First-principles data

| formula | symmetry | case | theory | result | measured |
|---|---|---|---|---|---|
| AgLiAl2Se4 | I-4 | - | SOGGA | arithmetic mean of the Voigt and Reuss shear moduli 17.05 GPa; E$_{Hill}$ 45.92 GPa; elastic modulus C$_{11}$ 66.58 GPa; elastic modulus C$_{12}$ 40.41 GPa; elastic modulus C$_{13}$ 43.53 GPa; elastic modulus C$_{33}$ 60.71 GPa | - |
| hexagonal Cu$_{2}$YLaO$_{4}$ | P$\bar{6}$m2 | (2+2) SL | SevenNet-l3i5 (machine-learned potential) | arithmetic mean of the Voigt and Reuss shear moduli 26.71 GPa; E$_{Hill}$ 73.96 GPa; Poisson's ratio from the Hill-averaged bulk and shear moduli 0.385 | - |
| tetragonal CaKAs | P4/nmm | - | SevenNet-l3i5 (machine-learned potential) | arithmetic mean of the Voigt and Reuss shear moduli 9.64 GPa; E$_{Hill}$ 24.92 GPa; elastic modulus C$_{11}$ 35.86 GPa; elastic modulus C$_{12}$ 8.89 GPa; elastic modulus C$_{13}$ 14.20 GPa; elastic modulus C$_{33}$ 34.24 GPa | - |
| orthorhombic GaZnTiMg | Pmmm | - | PET-MAD-S 1.6 (machine-learned potential) | arithmetic mean of the Voigt and Reuss shear moduli 55.37 GPa; E$_{Hill}$ 136.2 GPa; Poisson's ratio from the Hill-averaged bulk and shear moduli 0.230; longitudinal wave velocity of the polycrystalline aggregate 5.435 km s⁻¹; polycrystalline shear wave velocity 3.217 km s⁻¹; elastic-constant Debye temperature T$_{D}$ 420.3 K | - |
| Hf2Nb2Zn | I4/mmm | - | PET-OMat-S (machine-learned potential) | arithmetic mean of the Voigt and Reuss shear moduli 41.99 GPa; E$_{Hill}$ 113.1 GPa; elastic modulus C$_{11}$ 182.8 GPa; elastic modulus C$_{12}$ 100.4 GPa; elastic modulus C$_{13}$ 95.76 GPa; elastic modulus C$_{33}$ 159.3 GPa | - |
| tetragonal hafnium(IV) silicate | I4$_{1}$/amd | - | GGA-PBEsol | arithmetic mean of the Voigt and Reuss shear moduli 111.0 GPa; E$_{Hill}$ 287.8 GPa; elastic modulus C$_{11}$ 441.3 GPa; elastic modulus C$_{12}$ 73.41 GPa; elastic modulus C$_{13}$ 152.9 GPa; elastic modulus C$_{33}$ 491.8 GPa | Young's modulus = 297 GPa (powder, nanoindentation) |
| tetragonal Ca$_{2}$K$_{2}$SbAs | P4mm | - | GGA-PBEsol | arithmetic mean of the Voigt and Reuss shear moduli 10.44 GPa; E$_{Hill}$ 26.91 GPa; elastic modulus C$_{11}$ 43.35 GPa; elastic modulus C$_{12}$ 3.75 GPa; elastic modulus C$_{13}$ 15.54 GPa | - |
| tetragonal CuPt$_{2}$Ti | I4/mmm | - | PET-OMAD-S (machine-learned potential) | arithmetic mean of the Voigt and Reuss shear moduli 91.33 GPa; E$_{Hill}$ 239.5 GPa; elastic modulus C$_{11}$ 287.7 GPa; elastic modulus C$_{12}$ 182.8 GPa; elastic modulus C$_{13}$ 164.1 GPa; elastic modulus C$_{33}$ 302.4 GPa | - |
| monoclinic In$_{3}$GaP$_{3}$Sb | Cm | - | GGA-PBEsol | arithmetic mean of the Voigt and Reuss shear moduli 28.06 GPa; E$_{Hill}$ 72.60 GPa; Poisson's ratio from the Hill-averaged bulk and shear moduli 0.294; H$_{V}$ (empirical estimate) 4.236 GPa; longitudinal wave velocity of the polycrystalline aggregate 4.382 km s⁻¹; polycrystalline shear wave velocity 2.367 km s⁻¹ | - |
| monoclinic GaCuSeS | Cc | - | PET-OMat-S (machine-learned potential) | arithmetic mean of the Voigt and Reuss shear moduli 31.15 GPa; E$_{Hill}$ 80.86 GPa; Γ-point frequency of the computational cell's topmost phonon branch 318.3 cm^-1; mixing enthalpy with respect to I$\bar{4}$2d CuGaSe$_{2}$ and I$\bar{4}$2d CuGaS$_{2}$ 4.683 meV atom⁻¹; Poisson's ratio from the Hill-averaged bulk and shear moduli 0.298; longitudinal wave velocity of the polycrystalline aggregate 4.708 km s⁻¹ | - |
| tetragonal Sn$_{2}$Ni | I4/mcm | - | PET-OMat-S (machine-learned potential) | arithmetic mean of the Voigt and Reuss shear moduli 28.86 GPa; E$_{Hill}$ 77.76 GPa; elastic modulus C$_{11}$ 133.4 GPa; elastic modulus C$_{12}$ 51.89 GPa; elastic modulus C$_{13}$ 63.78 GPa; elastic modulus C$_{33}$ 137.3 GPa | - |
| KNa2VO4 | I-42m | - | vdW-DF3-opt2 | arithmetic mean of the Voigt and Reuss shear moduli 18.57 GPa; E$_{Hill}$ 49.02 GPa; elastic modulus C$_{11}$ 105.3 GPa; elastic modulus C$_{12}$ 24.28 GPa; elastic modulus C$_{13}$ 34.43 GPa | - |
| triclinic AlLuIn$_{2}$Se$_{2}$S$_{4}$ | P1 | - | MACE-MPA-0+D3(BJ) (machine-learned potential) | arithmetic mean of the Voigt and Reuss shear moduli 27.87 GPa; E$_{Hill}$ 74.33 GPa; Γ-point frequency of the computational cell's topmost phonon branch 332.9 cm^-1; mixing enthalpy with respect to R3 In$_{2}$LuAlS$_{6}$ and R3 In$_{2}$LuAlSe$_{6}$ 6.697 meV atom⁻¹; Poisson's ratio from the Hill-averaged bulk and shear moduli 0.333; longitudinal wave velocity of the polycrystalline aggregate 4.522 km s⁻¹ | - |
| monoclinic Mg$_{2}$Sb$_{2}$S$_{4}$BrCl | Cm | - | PET-OMAD-S (machine-learned potential) | arithmetic mean of the Voigt and Reuss shear moduli 23.26 GPa; E$_{Hill}$ 57.59 GPa; Γ-point frequency of the computational cell's topmost phonon branch 348.1 cm^-1; mixing enthalpy with respect to C2/m MgSbS$_{2}$Br and C2/m MgSbS$_{2}$Cl -1.619 meV atom⁻¹; Poisson's ratio from the Hill-averaged bulk and shear moduli 0.238; longitudinal wave velocity of the polycrystalline aggregate 4.115 km s⁻¹ | - |
| tetragonal NiWTi$_{2}$ | P4/mmm | - | EAM (force field) | arithmetic mean of the Voigt and Reuss shear moduli 64.86 GPa; E$_{Hill}$ 171.7 GPa; elastic modulus C$_{11}$ 227.1 GPa; elastic modulus C$_{12}$ 131.7 GPa; elastic modulus C$_{13}$ 140.4 GPa; elastic modulus C$_{33}$ 188.9 GPa | - |
| monoclinic TiVCN | P2/m | - | PET-OMat-S (machine-learned potential) | arithmetic mean of the Voigt and Reuss shear moduli 175.7 GPa; E$_{Hill}$ 435.8 GPa; Poisson's ratio from the Hill-averaged bulk and shear moduli 0.240; longitudinal wave velocity of the polycrystalline aggregate 9.642 km s⁻¹; polycrystalline shear wave velocity 5.639 km s⁻¹; elastic-constant Debye temperature T$_{D}$ 882.9 K | - |